## Ti6C5N in C2/m
PET-OMAD-S (machine-learned potential) results
remark: without LO-TO splitting
top zone-centre optical mode: 717 cm⁻¹

## InAs (indium(III) arsenide), (110)-oriented slab, thickness: approx. 13 Å
HSE06 results
calculated smallest direct gap: 1.213 eV

## WSSe, 2D sheet
revTPSS results
remark: doubtful
electron affinity: 3.95 eV

## Ti3CrN4 in P4/mmm, neutral Cr-on-Ti antisite (site 2 of 2), 32-atom cell
r2SCAN results
average DOS within approximately ±0.4 eV of the Fermi level: 0.408 states/eV per atom
spin polarization around the Fermi energy: -5.50 %
total magnetic moment per cell: 1.55 μB
highest spin magnetic moment among all atomic sites: 2.693 μB

## V2SeTe3 in P3m1, neutral Te vacancy (site 3 of 3), 24-atom cell
PBE+D3(BJ) results
average outward breathing displacement of the defect's nearest neighbours: 0.330 Å
largest displacement of a host atom: 1.952 Å

## ZnSnO3 (zinc metastannate) in C2/m, (001) face, t_film = 15.1 Å
PBEsol results
calculated smallest direct gap: 1.744 eV
experiment: bulk ZnSnO3 (R-3): band gap = 3.7 eV (powder, optical absorption)

## VTaSe4 in Cmmm, (010) surface, 8.9 Å film
PET-OMat-S (machine-learned potential) results
γ_surf: 0.13 J/m2

## BaSrTi2O6 in P4mm, F substituting for O (site 2 of 4), 1 in 24
PBE results
remark: doubtful
total magnetic moment per cell: 0.001 μB
highest spin magnetic moment among all atomic sites: 0.000 μB

## (100)-oriented PbSnS2 surface in C2/m, t_film = 8.2 Å
PBEsol results
calculated bandgap energy: 0.97 eV
experiment: bulk PbSnS2 (Pnma): optical gap = 1.05 eV

## TiSi (titanium monosilicide), (010)-oriented slab, thickness: approx. 7 Å
PBEsol results
average DOS within approximately ±0.2 eV of the Fermi level: 0.686 states/eV per atom

## BiSb3S3Te3 in Cm, 2D sheet, 2-layer
HSE06@PBE results
remark: doubtful
electron affinity: 4.69 eV

## Fe3Co2Ni in P4/mmm, neutral cobalt-on-nickel antisite (Co_{Ni}), 24-atom supercell, referenced to the pure elements
PBEsol results
defect formation energy: -0.23 eV

## (111)-oriented LaBi3 surface in Pm-3m, t_film = 11.6 Å
r2SCAN results
remark: doubtful: it includes the strain energy of another functional's geometry
γ_surf: 0.45 J/m2

## (11-20)-oriented Si2CGe surface in R3m, t_film = 3.4 Å
r2SCAN results
IP: 5.02 eV

## (100)-oriented ordered Si1.5Ge0.5C surface in C2, t_film = 15.2 Å
PBE results
mean NN distance: 1.983 Å
film thickness t from the outermost nuclear positions: 14.86 Å
separation of the closest pair of atoms: 1.828 Å

## GeBiScTe4, neutral vacancy on the scandium sublattice (V_{Sc}) in a sheet, simulation box of 28 atoms
PBEsol results
remark: doubtful: the cell, or its vacuum, may be too small for this result
calculated largest spacing between adjacent energy levels near the Fermi level: 0.687 eV
calculated HOMO-LUMO gap: 0.097 eV